Computed values

## monoclinic lead cadmium zinc selenide (PbCd2ZnSe4) (Cm), +1.6% biaxial strain in the (010) plane
DFT (r2SCAN) results
V/N: 29 A^3/atom

## rhombohedral rubidium molybdenum bromide (RbMoBr6) (R-3m)
PBEsol+SOC results
calculated VBM–CBM gap: 0.0 eV

## cubic cesium neptunium iodide (Cs2NpI6) (Fm-3m)
DFT-PBEsol results
remark: doubtful
calculated VBM–CBM gap: 0.0 eV

## triclinic Si20H46N2O2Zn2 (P-1)
SevenNet-l3i5+D3(BJ) (machine-learned potential) results
remark: doubtful: it relaxed to a cell whose proportions differ from the given one's by over 8%
G_Hill: 4.20 GPa
VRH-averaged elastic modulus E: 11.09 GPa
Poisson's ratio (Voigt–Reuss–Hill average): 0.320

## orthorhombic vanadium nickel arsenide (VNiAs) (Pnma), +3% uniaxial strain along [100]
r2SCAN+SOC results
calculated VBM–CBM gap: 0.0 eV

## Pb2HfNbO6 (P4/mmm)
DFT (r2SCAN) results
V/N: 14 A^3/atom

## trigonal Ti3Se2Te4 (P-3m1), on the lattice of Zr3Se2Te4
rVV10 results
incompressibility: 15 GPa

## orthorhombic Zn4CdS3Te2 (Imm2)
PET-OMAD-S (machine-learned potential) results
V/N: 24 A^3/atom

## orthorhombic niobium boride (Nb5B6) (Cmmm), -1.6% biaxial strain in the (100) plane
mBEEF results
N(E) within ~0.4 eV of EF: 0.259 states/eV per atom

## orthorhombic Pt6Ag2Zn intermetallic (Fmmm), +3.6% biaxial strain in the (001) plane, other dimensions held
DFT (r2SCAN) results
N(E) within ~0.2 eV of EF: 0.925 states/eV per atom
elastic strain energy: 50.47 meV per atom
average in-plane stress (tensile positive): 13.06 GPa

## YbBi2O4I (P4/mmm)
hybrid DFT (HSE06) results
remark: 4f levels left out
calculated VBM–CBM gap: 0.0 eV

## RhPt5 (P4/mmm), +3% biaxial strain in the (001) plane
PET-OMat-S (machine-learned potential) results
elastic strain energy: 14.41 meV per atom
average in-plane stress (tensile positive): 4.542 GPa

## rhombohedral magnesium cadmium zinc oxide (Mg2CdZn4O7) (R3m), -3% uniaxial strain along [0001]
DFT (r2SCAN) results
electron band mass: 0.24 m0

## BaCaHg2As2 (P-3m1)
HLE17 results
N(E) within ~0.2 eV of EF: 0.376 states/eV per atom

## trigonal magnesium cadmium zinc selenide (MgCdZn4Se6) (P3m1)
hybrid DFT (HSE06) results
calculated VBM–CBM gap: 2.0 eV

## monoclinic Bi2STe2 (Cm)
HSE06@PBE results
calculated minimum vertical band gap: 0.920 eV
measured: Bi2STe2 (R-3m): band gap = 0.22 eV (polycrystal, from the Seebeck coefficient against temperature)

## rhombohedral scandium yttrium gallium nitride (Sc2Y2GaN5) (R-3m)
hybrid DFT (HSE06) results
E_form: -1.5 eV atom⁻¹

## triclinic C3H6N8 (P-1), at 0.5 GPa
r2SCAN+D3(BJ) results
lowest optical-branch frequency at the BZ center (negative for an imaginary mode): 54.92 cm-1

## orthorhombic lanthanum yttrium oxide (LaYO3) (Imma), +2% biaxial strain in the (100) plane
DFT (r2SCAN) results
electron band mass: 0.75 m0

## monoclinic Ca3La6BC2Sn3 (C2/m)
MACE-MPA-0 (machine-learned potential) results
E_form: -0.4 eV atom⁻¹

## Y5N (R-3m), -2.25% uniaxial strain along [1-100]
DFT-PBEsol results
V/N: 25 A^3/atom

## tetragonal TiCoCu intermetallic (I4mm), +0.8% biaxial strain in the (001) plane
r2SCAN-L results
magnetic moment: 0.2 Bohr magnetons per atom

## orthorhombic CuBaSO (Pmmm), +0.75% uniaxial strain along [001]
HSE03+SOC results
V/N: 20 A^3/atom

## monoclinic hafnium titanium oxide (Hf3TiO2) (C2/m)
PBEsol+DMFT results
largest persistent d-electron local moment in the paramagnet: 0.083 μ_B
largest unscreened (instantaneous) d-shell local moment: 1.523 μ_B
quasiparticle mass enhancement 1/Z: 1.078

## rhombohedral Ca3SeO6 (R-3)
MACE-MPA-0 (machine-learned potential) results
c44: 47.64 GPa
Poisson's ratio (Voigt–Reuss–Hill average): 0.297
longitudinal sound velocity vl (polycrystalline): 6.936 km/s
transverse acoustic velocity vT in polycrystalline form: 3.724 km/s
Debye temperature from elastic constants: 530.6 K

## tetragonal beryllium manganese selenide (BeMnSe2) (I-42d)
HLE17 results
remark: doubtful
electron band mass: 3.14 m0

## cubic magnesium beryllium selenide (MgBe3Se4) (P-43m)
WC results
E_form: -0.9 eV atom⁻¹

## tetragonal Li2Tl2SeTe (P4mm)
hybrid DFT (HSE06) results
calculated minimum vertical band gap: 1.468 eV

## SrAu2GeTe4 (I222)
DFT (r2SCAN) results
remark: doubtful: it relaxed to a cell whose proportions differ from the given one's by over 8%
E_form: -0.5 eV atom⁻¹

## trigonal Zr2HfS4Se2 (P-3m1)
MACE-MPA-0+D3(BJ) (machine-learned potential) results
G_Hill: 22.91 GPa
VRH-averaged elastic modulus E: 58.79 GPa
c11: 138.2 GPa
c12: 28.58 GPa
c13: 14.41 GPa
c33: 56.41 GPa

## trigonal AuIn2SnBi intermetallic (P3m1), -1.5% biaxial strain in the (0001) plane
hybrid DFT (HSE06) results
N(E) within ~0.2 eV of EF: 0.409 states/eV per atom

## trigonal AlGa3PAs3 (P3m1), +2% biaxial strain in the (10-10) plane, other dimensions held
B3PW91 results
calculated VBM–CBM gap: 1.8 eV